Simulation summary

Formula, Symmetry, Case, Functional, Remark, Result, experimental value
ordered Ta7Te3.5Se9.5, P1, -, r2SCAN meta-GGA, -, formation enthalpy -0.77 eV/atom, -
Ti4C3As2, R-3m, -, r2SCAN meta-GGA, -, volume 14.0 Å³/atom, -
As7 Be8 Mn1 Na7 O32 Si1, P1, -, r2SCAN meta-GGA, -, ρ_calc 3.39 g cm⁻³; signed distance to the hull of all other phases (positive above) 18 meV per atom; E_coh 4.95 eV/atom, -
NbTeSeI2, C2/m, -, r2SCAN+D4, -, magnetization M 0.00 μB/atom, -
Sm2Ir2O7 pyrochlore, -, -, r2SCAN meta-GGA, -, B_0 207 GPa, "bulk modulus = 200.7 GPa (pyrochlore, powder, 300 K, high-pressure synchrotron XRD)"
Al3 Mn1 Nb2, P63/mmc, -, r2SCAN meta-GGA, -, maximum local magnetic moment 3.18 Bohr magnetons; μ_0M 0.00 T; abs(P(E_F)) 0.00 %; ferromagnetic stabilization energy relative to the lowest competing magnetic order -131 meV per magnetic atom, -
RhV26N27, P-6m2, -, r2SCAN meta-GGA, the magnetic order is undecided, magnetization M 0.03 μB/atom, -
Y12O11(O2)7, P1, face: (1 1 -5), r2SCAN+rVV10, -, surface area fraction of the dominant form on the equilibrium crystal shape 53 %; fractional {11−5} facet area of the equilibrium crystal shape (ECS) 24 %, -
ZnInGaON2, Cc, (010) surface, r2SCAN meta-GGA, -, surface energy 1.44 J/m2, -
Co5 Rh6 Si1(100) slab, P4/mmm, -, r2SCAN meta-GGA, -, surface energy 2.09 J/m2, -
Sr5Pt2CuAgSb4Cl2, P2/m, -, r2SCAN+rVV10, -, formation enthalpy -1.33 eV/atom, -
Ba2 Ge3 Ru1(10-10) slab, P-62m, -, r2SCAN+rVV10, -, surface energy 0.69 J/m2, -